First-principles data

Task: estimate the PBE result for tetragonal YSi2NbO8 [No. 119].
Answer: enthalpy of formation -2.90 eV/atom

Q: What does r2SCAN give for rhombohedral In3GaAs4 (indium gallium arsenide) [No. 160]?
A: The enthalpy of formation is -0.39 eV/atom.

Task: estimate the LDA (VWN) result for rhombohedral CdSiN2 [No. 160] (16 GPa).
Answer: calculated electronic band gap 0.00 eV

Q: What does Stillinger-Weber (force field) give for CdZn4Se5 [I-4m2]?
A: The cell volume per atom is 23.7 Å^3/atom.

Q: What does PBE give for wurtzite AlN [P63mc] (-1.6% biaxial strain in the (10-10) plane)?
A: The cell volume per atom is 10.4 Å^3/atom.
Measurements on unstrained AlN (P63mc) find a volume of 10.43 Å³/atom (diffraction).

Q: What does LAK give for hexagonal Mg-Sc compound MgSc7 [No. 187] ((0001) in-plane biaxial strain of +1.2%)?
A: The N(E) within ~0.2 eV of E_F is 1.737 states/eV per atom.

Q: What does r2SCAN+rVV10 give for tetragonal Mn-Fe-Ni compound MnFe2Ni3 [No. 123]?
A: The net spin moment is 1.75 μB/atom.

Q: What does PBE give for trigonal ZrWN (zirconium tungsten nitride) [No. 156]?
A: The N(E) within ~0.2 eV of E_F is 0.327 states/eV per atom, the average Fermi velocity is 6.069 10⁵ m/s, the G_VRH is 116.8 GPa, the Young's modulus (Voigt–Reuss–Hill average) is 299.7 GPa, the elastic stiffness coefficient c11 is 397.6 GPa and the elastic stiffness coefficient c12 is 103.2 GPa.